First-principles data

Within GFN1-xTB (tight binding), Sn5SiGe6 (P31m) (biaxially strained by +2% in the (0001) plane) is found to have a V/N of 27.9 Å³ per atom.

Within DFT (PBE), SnRb4O4 (P-1) ([100] axis strained uniaxially by +2%) (remark: doubtful) is found to have a directionally averaged hole effective mass (harmonic mean) of 3.157 m0.

Within DFT (PBE), magnesium tin nitride (P3m1) (biaxially strained by +0.8% in the (11-20) plane) is found to have an E_strained − E_unstrained of 1.110 meV per atom and a mean in-plane stress (negative in compression) of 1.675 GPa.

When unstrained ZrTiO4 (alloy, Pbcn) is measured, the band gap is 3.65 eV (diffuse reflectance at room temperature). Within HSE06 hybrid DFT, ZrTiO4 (I-4m2) (-1% biaxial strain in the (001) plane) is found to have a calculated minimum direct band gap of 4.238 eV.

Within DFT (PBE), L10 MnGa (P4/mmm) is found to have a formation enthalpy of -0.14 eV/atom.

Within PBE0, Sn3Si (P-4m2) (biaxially strained by -3% in the (100) plane) (remark: doubtful: the step to a band edge, which was taken from another method's bands, may not hold here) is found to have a calculated minimum direct band gap of 0.657 eV.

Sc2CdO4 (Fd-3m) (keeping the CdGa2O4 lattice) was studied in DFT (PBEsol) (remark: without LO-TO splitting), where its top zone-centre optical mode equals 734 cm^-1.

Within DFT (PBEsol), Co7Mo3Nb2W (R3m) is found to have a formation enthalpy of -0.11 eV/atom.

Within PBE+D3(BJ), a two-dimensional (2D) nanosheet of Sb2SSeTe (biaxial in-plane strain ε = +3%) (remark: doubtful) is found to have an electron affinity (EA) of 4.36 eV.

Within PET-OMAD-S (machine-learned potential), Sn8AuPd (C222) is found to have a formation enthalpy of -0.21 eV/atom.

Within DFT (PBEsol), SnTiCaSrO6 (P4mm) (remark: without LO-TO splitting) is found to have a top zone-centre optical mode of 777 cm^-1.

Within GFN1-xTB (tight binding), NbWS2Se2 (P3m1) (-0.8% biaxial strain in the (0001) plane) is found to have a V/N of 17.1 Å³ per atom.